formula & symmetry & system & measured & theory & result \\
\hline
Ta$_{3}$GeC & Cmcm & - & - & PET-OMAD-S (machine-learned potential) & B$_{0}$ 219 GPa \\
Ca2Zn3STe4 & R3m & - & - & r²SCAN & electron band mass 0.16 m₀ \\
TiPtAg & P4/nmm & - & - & PET-MAD-S 1.6 (machine-learned potential) & V/N 16.4 Å^3/atom \\
ZnSnSSe & Cm & - & - & PBEsol & electron band mass 0.37 m₀ \\
CO$_{2}$ & C2 & biaxial ε$_{∥}$ = -1%, (001) plane & unstrained CO2 (Pa-3): volume 14.82 Å³/atom (150 K, diffraction) & r²SCAN & V/N 9.0 Å^3/atom \\
NaMnSb & P4/nmm & uniaxial [100] strain of -1% & unstrained NaMnSb (P4/nmm): ordered moment 4.08 μB (powder, for Mn, 24 K, neutron diffraction) & r²SCAN & max. Γ phonon freq. (computed cell) 208.1 1/cm; largest local magnetic moment (spin contribution) 4.393 Bohr magnetons; E$_{strain}$ 0.472 meV atom⁻¹; uniaxial tensile stress (negative in compression) -0.573 GPa \\
GaBP$_{2}$ & P3m1 & biaxial ε$_{∥}$ = -3%, (0001) plane & - & LDA & E$_{strain}$ 23.80 meV atom⁻¹; average in-plane stress (tensile positive) -8.732 GPa \\
B$_{4}$Al$_{2}$PSb$_{5}$ & P3m1 & - & - & HSE06 & calculated E$_{g}$ 0.00 eV \\